La1 N2 Zr1 (#166), neutral C at an interstitial site (C$_{\mathrm{i}}$), 28-atom supercell, referenced to the pure elements by r2SCAN+SOC (remark: doubtful: it includes the strain energy of another functional's geometry) => energy of formation 3.16 eV
(001) Ag1 O2 Pt1 surface (#10), 14.0 Å thin film by r2SCAN => surface energy γ 0.70 J m⁻²
Na2C2PN (Pmm2) by r2SCAN (remark: doubtful: the cell and its end members may not have kept one structure) => alloy formation enthalpy from the Pmmn parent compounds NaCN and NaCP 77.92 meV atom⁻¹
Co4N (Pm-3m) by PBEsol+DMFT => largest lasting magnetic moment of any d shell in the paramagnetic regime 1.724 Bohr magnetons, max. d-shell μ$_{inst}$ 1.916 Bohr magnetons
Cu1 Sn1 Zr1 (#187) by PBEsol => lowest optical phonon frequency at Γ (imaginary shown as negative) 81.07 1/cm
Pd3 Si1 Sr1 (#129), neutral Pd vacancy (V$_{\mathrm{Pd}}$) (9-fold site), supercell of 40 atoms by r2SCAN+SOC => density of states N(E) averaged over approximately E$_F$ ± 0.4 eV 0.399 states/eV per atom
Ca6Si2SO (C2/m) by mTASK => electron band mass 0.31 m_e
C4 Mo1 Si1 W2 (#156), neutral C vacancy (V$_{\mathrm{C}}$) (next to 3 Mo and 1 W), 32-atom supercell, referenced to the pure elements by r2SCAN => energy of formation 0.35 eV
Au1 In1 Pt1 Sr1 (#160) by r2SCAN+SOC => density of states N(E) averaged over approximately E$_F$ ± 0.4 eV 0.390 states/eV per atom
Sc3Pt2Al (Immm), (100) surface, 3.5 Å film by r2SCAN => surface energy γ 1.42 J m⁻²
Ag1 Cd3 Sc8 (#12) by LDA => density of states N(E) averaged over approximately E$_F$ ± 0.4 eV 1.435 states/eV per atom
PtGe$_2$ (platinum digermanide) (#225) by MACE-MPA-0 (machine-learned potential) => atomic volume 18.6 Å^3/atom [experimental value: PtGe2 (Pnnm): volume = 17.39 Å³/atom (diffraction)]
Cl2 Se2 Th1 (#12) by r2SCAN+rVV10 (remark: doubtful: it includes the strain energy of another functional's geometry) => formation energy -1.89 eV per atom
CaMg8Al4 (C2/m), neutral Mg vacancy (14-fold site), 26-atom cell by HSE06 => density of states N(E) averaged over approximately E$_F$ ± 0.4 eV 0.352 states/eV per atom
Ba2 Ga3 Ge1 (#191) by WC => density of states N(E) averaged over approximately E$_F$ ± 0.4 eV 0.506 states/eV per atom, alloy formation enthalpy from the P6/mmm parent compounds BaGa$_2$ and BaGe$_2$ -52.61 meV atom⁻¹
Co1 Hf1 Sc1 Zn1 (#99), Zr-on-Hf substitution (Zr$_{\mathrm{Hf}}$), doped with 25% zirconium by r2SCAN => density of states N(E) averaged over approximately E$_F$ ± 0.4 eV 0.550 states/eV per atom, DOS spin polarization near E$_F$ 15.42 %